We ran PET-OMAD-S (machine-learned potential) on TiWAl6 [P4/mmm] and found that its bulk modulus B is 125 GPa.

When Co2PdNiGe4 [Pm] (+1% uniaxial strain along [010]) is calculated with PET-OMat-S (machine-learned potential), the average volume per atom is 14.2 Å3/atom.

We ran PBE+D3(BJ) on trigonal SnReS2Se2 [P3m1, #156] and found that its a is 3.487 Å, its lattice parameter c is 11.90 Å, its mass density is 6.983 g/cm³ and its mean nearest-neighbour (NN) spacing is 2.545 Å.

We ran EAM (force field) on orthorhombic TiTaCo3Al3 [Pmm2, #25] (remark: doubtful: it relaxed to a cell whose proportions differ from the given one's by over 8%) and found that its bulk modulus B is 139 GPa.

When RbKCuBr4 [I-4m2] is calculated with r2SCAN (remark: doubtful), the electron effective mass is 1.24 m0.

We ran PBEsol on orthorhombic TaPbCSn [Pmm2, #25] (external pressure of 10 GPa) and found that its density of electronic states g(E) within roughly 0.2 eV on either side of the Fermi level is 0.585 states/eV per atom and its mean carrier speed at the Fermi energy is 4.342 10⁵ m/s.

When tetradymite-type Sb2SeTe2 (under uniaxial strain of +1.2% in the [0001] direction) is calculated with LDA, the average volume per atom is 29.0 Å3/atom. In the lab, unstrained Sb2SeTe2 (R-3m) shows a volume of 30.32 Å³/atom (302 K, diffraction).

When AlGaAsP [Pmm2] (-2.4% biaxial strain in the (010) plane) is calculated with r²SCAN+rVV10, the hole conductivity effective mass (directional harmonic mean) is 0.256 m0, the strain-induced change in total energy is 14.12 meV/atom and the half-trace of the in-plane stress tensor (compression negative) is -4.484 GPa.

When trigonal ordered Sn0.25Ge0.625Si0.125 [P3m1, #156] is calculated with GFN1-xTB (tight binding), the average volume per atom is 26.0 Å3/atom.

When alpha-tungstia [P4/ncc, #130] is calculated with PBEsol, the energy relative to the P21/c phase is 2.47 meV/atom.

We ran PBEsol on tetragonal hafnium(IV) oxide (HfO2) [P4_2/nmc, #137] (uniaxially strained by +1.6% along [100], zero transverse strain) (remark: without LO-TO splitting) and found that its highest Γ-point phonon frequency is 649 1/cm. In the lab, unstrained HfO2 (monoclinic, P21/c) shows a highest zone-centre phonon of 774 cm⁻¹ (highest Raman-active mode, Raman spectroscopy).

When BC8 carbon (biaxially strained by +2.4% in the (110) plane) is calculated with PBEsol, the hole conductivity effective mass (directional harmonic mean) is 0.497 m0, the strain-induced change in total energy is 21.41 meV/atom and the half-trace of the in-plane stress tensor (compression negative) is 24.89 GPa. Measurements on unstrained C (diamond, Fd-3m) find a hole mass of 0.75 m_e (300 K, density-of-states).

We ran PBEsol on orthorhombic TaHfW2N4 [Pmm2, #25] (Pmm2 chemical order, 22% hetero-pairs) and found that its average volume per atom is 10.5 Å3/atom.

When HfWN2 [P-6m2] is calculated with r2SCAN, the average volume per atom is 10.8 Å3/atom.

When monoclinic InGaScAlS6 [Cm, #8] is calculated with SevenNet-0 (machine-learned potential) (remark: without LO-TO splitting), the highest Γ-point phonon frequency is 362 1/cm.

When hexagonal TaWSe4 [P-6m2, #187] (biaxially strained by +1.5% in the (0001) plane) is calculated with PBE+D3(BJ), the a is 3.413 Å, the lattice parameter c is 12.43 Å, the mass density is 9.012 g/cm³, the mean nearest-neighbour (NN) spacing is 2.576 Å, the distance from tantalum to the closest atom in its first coordination shell is 2.592 Å and the maximum distance from Ta to its first-shell neighbors is 2.592 Å. As measured, unstrained W0.50Ta0.50Se2 (alloy, CdCl2 type, R-3m) has a density of 8.999 g/cm³ (powder, X-ray density).

We ran PBE on tetragonal LuNbO2Se2 [P-4m2, #115] (remark: doubtful: it includes the strain energy of another functional's geometry) and found that its formation energy from the elements is -1.29 eV/atom.

When tetragonal Ga2AlSb3 [I-4m2, #119] is calculated with PET-OMat-S (machine-learned potential), the average volume per atom is 30.1 Å3/atom.

When tetragonal AuBi3 [P4/mmm, #123] (external pressure of 3 GPa) is calculated with PBE, the density of electronic states g(E) within roughly 0.2 eV on either side of the Fermi level is 0.451 states/eV per atom and the mean carrier speed at the Fermi energy is 11.17 10⁵ m/s.

When rhombohedral ordered ZnSn0.5Si0.5O3 [R3, #146] is calculated with HSE06@PBE, the calculated Eg is 3.88 eV.

When trigonal ordered In0.25Ga0.75Se [P3m1, #156] is calculated with PET-OMat-S+D3(BJ) (machine-learned potential), the bulk modulus B is 30 GPa.

We ran MACE-MPA-0 (machine-learned potential) on tetragonal NiCuAl2 [P4/mmm, #123] and found that its bulk modulus B is 147 GPa.

We ran PW91 on rhombohedral NiAgAl2 [R3m, #160] (biaxially strained by +3% in the (0001) plane) and found that its density of electronic states g(E) within roughly 0.2 eV on either side of the Fermi level is 0.535 states/eV per atom, its mean carrier speed at the Fermi energy is 5.320 10⁵ m/s and its half-trace of the in-plane stress tensor (compression negative) is 4.594 GPa.

We ran PBEsol on orthorhombic Ti3MoSi3Ge [Pmm2, #25] (biaxially strained by +2.4% in the (100) plane) and found that its density of electronic states g(E) within roughly 0.2 eV on either side of the Fermi level is 0.633 states/eV per atom and its half-trace of the in-plane stress tensor (compression negative) is 3.613 GPa.